CuLa2LiO2S2 (space group P-4m2) was studied in DD-PBE0, where its calculated smallest direct gap equals 3.490 eV. AlScCO (space group P6_3mc) (-1.6% [1-100] uniaxial strain) was studied in DD-RSH-CAM, where its calculated band gap equals 2.31 eV. Hg4Mg2Se5Te (space group P3m1) was studied in r2SCAN, where its lattice constant a equals 4.374 Å, its lattice constant c equals 21.36 Å, its density equals 6.443 g/cm³ and its mean distance to the nearest neighbour equals 2.654 Å. Within LDA, AuTa2Zr2 (space group I4/mmm) is found to have a density of states within about 0.2 eV of the Fermi level of 0.940 states/eV per atom. AgLa2Si (space group Fm-3m) was studied in PET-OMAD-S (machine-learned potential), where its shear modulus (Hill average) equals 11.10 GPa, its Young's modulus (Hill average) equals 31.47 GPa, its elastic constant C11 equals 69.47 GPa, its elastic constant C12 equals 60.14 GPa, its elastic constant C44 equals 19.59 GPa and its Poisson's ratio (Hill average) equals 0.417. Within PET-OMAD-S (machine-learned potential), In2CuAgSe4 (space group I-4) (shear strain of +4.5% between the [001] and [100] directions) is found to have an energy relative to the unstrained cell of 3.749 meV/atom and a shear stress of 1.053 GPa. Within HSE06, AgIn3Sb2Te2 (space group P-4m2) (+3% biaxial strain in the (001) plane, other dimensions held) is found to have a calculated smallest direct gap of 0.200 eV. SrO2 (space group Cmcm) was studied in GAM (remark: without LO-TO splitting), where its highest zone-center phonon frequency equals 831 cm-1. In experiments on SrO2 (I4/mmm), the highest zone-centre phonon is 865 cm⁻¹ (powder, Raman). InNi2 (space group Fd-3m) was studied in MS-PBEl, where its density of states within about 0.2 eV of the Fermi level equals 1.187 states/eV per atom. RbCdCl3 (space group P63/mmc) (+0.75% biaxial strain in the (10-10) plane) was studied in r²SCAN+D3(BJ)-ATM+SOC, where its volume equals 28.7 Å³/atom. In the lab, unstrained RbCdCl3 (Pnma) shows a volume of 26.90 Å³/atom (diffraction). NiCuGa (space group Amm2) was studied in PET-OMat-S (machine-learned potential), where its bulk modulus equals 108 GPa. Within SevenNet-0+D3(BJ) (machine-learned potential), SbVO4 (space group C2) is found to have a volume of 15.9 Å³/atom. Sn3GeSi (space group R3m) (+1.8% shear strain between [1-100] and [0001]) was studied in GFN1-xTB (tight binding), where its lowest optical phonon at the zone centre (negative if imaginary) equals 20.62 cm⁻¹. AlCaF6 (space group Fm-3m) was studied in HSE06, where its Poisson's ratio (Hill average) equals 0.350. NaKS (space group P4/nmm) was studied in PBEsol, where its lowest optical phonon at the zone centre (negative if imaginary) equals 86.95 cm⁻¹, its mean electronic relative permittivity equals 3.375, its long-wavelength refractive index (mean over directions) equals 1.837 and its birefringence (extraordinary less ordinary index) equals 0.003. Within LDA, CoScC2 (space group Amm2) is found to have a density of states within about 0.4 eV of the Fermi level of 0.438 states/eV per atom. NiCoSi2 (space group Pmc2_1) was studied in WC, where its calculated band gap equals 0.00 eV. Within LDA, AuPtLa2 (space group R-3m) is found to have a density of states within about 0.2 eV of the Fermi level of 0.594 states/eV per atom and a mean Fermi velocity of 4.795 10⁵ m/s. Within PBEsol, CuRhTi (space group C2/c) ((010) in-plane biaxial strain of +3%) is found to have a volume of 14.1 Å³/atom. GaInSe3 (space group Cc) was studied in PBEsol (remark: doubtful), where its static dielectric constant equals 13.2. Ir2TaMg (space group P4/mmm) was studied in PBEsol, where its elastic constant C13 equals 136.4 GPa, its elastic constant C33 equals 216.8 GPa, its elastic constant C44 equals 112.7 GPa, its Poisson's ratio (Hill average) equals 0.286, its longitudinal speed of sound in a polycrystal equals 4.310 km/s and its transverse speed of sound in a polycrystal equals 2.360 km/s. L12-ordered Pt3Cr ((001) in-plane biaxial strain of -0.75%) was studied in BEEF-vdW, where its calculated band gap equals 0.00 eV. NbLa2KO6 (space group C2/m) ((001) in-plane biaxial strain of -1%) was studied in PET-MAD-S 1.6 (machine-learned potential), where its lowest optical phonon at the zone centre (negative if imaginary) equals 95.04 cm⁻¹. Within PBEsol, GaNb2TiC3 (space group R3m) is found to have a formation energy of -0.11 eV/atom. K2RbCsOI2 (space group I4mm) was studied in SCAN+rVV10, where its mean electron effective mass equals 0.35 m_e. TiTaSi2 (space group Pmn2_1) was studied in r2SCAN, where its electron-phonon coupling constant λ equals 0.412 and its electrons' mean free path at 300 K equals 5.714 nm. AlIn2As3 (space group C222_1) was studied in PBEsol, where its mean electron effective mass equals 0.03 m_e. AgCa2LiBr6 (space group R3) was studied in PBEsol (remark: doubtful), where its hole mass (harmonic mean over directions) equals 2.751 m_e. Within HSE06, LuY2Mg3 (space group P4/mmm) is found to have a density of states within about 0.2 eV of the Fermi level of 0.874 states/eV per atom, a shear modulus (Hill average) of 28.25 GPa, a Young's modulus (Hill average) of 70.02 GPa, an elastic constant C11 of 61.28 GPa, an elastic constant C12 of 36.04 GPa and an elastic constant C13 of 36.55 GPa. MoTiN (space group P31m) was studied in PET-OMat-S (machine-learned potential) (remark: without LO-TO splitting), where its highest zone-center phonon frequency equals 591 cm-1. ordered Sn0.25Si0.75 (space group Cmcm) was studied in GFN1-xTB (tight binding), where its volume equals 24.2 Å³/atom. Si3C (space group Pmn2_1) ((100) in-plane biaxial strain of -1%) was studied in PBEsol, where its lattice constant a equals 3.380 Å, its lattice constant b equals 5.711 Å, its lattice constant c equals 5.984 Å, its density equals 2.768 g/cm³, its mean distance to the nearest neighbour equals 1.913 Å and its shortest distance from Si to its first shell of neighbours equals 1.891 Å.